Task: estimate the G0W0@HSE06 result for CsSbSe₂ (space group P2₁/c, no. 14) (on the r2SCAN+rVV10 structure).
Answer: calculated electronic band gap 2.52 eV

Task: estimate the BLYP result for cerium nitride (CeN) (space group Fm3̄m, no. 225).
Answer: calculated electronic band gap 0.00 eV
As measured, it has a band gap of 0 eV (a metal, no gap).

Q: What does r2SCAN meta-GGA give for B2 RuGa (space group Pm-3m)?
A: The Ru spin magnetic moment m_s is 0.00 μ_B.

Task: estimate the optB86b-vdW result for rock-salt SrTe (space group Fm-3m).
Answer: formation energy -1.80 eV atom⁻¹

Q: What does DFT-LDA give for berndtite (tin disulfide) (space group P3̄m1, no. 164)?
A: The unit-cell edge length a is 3.632 angstrom and the unit-cell parameter c is 5.699 angstrom.
Measurements on it find a = 3.646, c = 5.893 Å (trigonal layered, single crystal, single-crystal XRD).

Q: What does RPBE give for iron aluminate spinel?
A: The V/N is 10.1 Å³ per atom.
Experiment gives it a volume of 9.69 Å³/atom (diffraction).

Task: estimate the revTPSS result for WCl6 (space group R-3) (remark: it relaxed far from the starting structure).
Answer: formation energy -0.85 eV atom⁻¹
When WCl6 (R-3) is measured, the formation enthalpy is -602.5 kJ/mol (298 K).

Q: What does vdW-DF2 give for rock-salt niobium carbide (space group Fm3̄m, no. 225) (remark: without LO-TO splitting)?
A: The highest Γ-point phonon frequency is 458 cm-1.
Experimentally, it has a zone-centre TO phonon of 17 THz, or 567 cm⁻¹ (zone-centre optical mode, TO and LO not distinguished).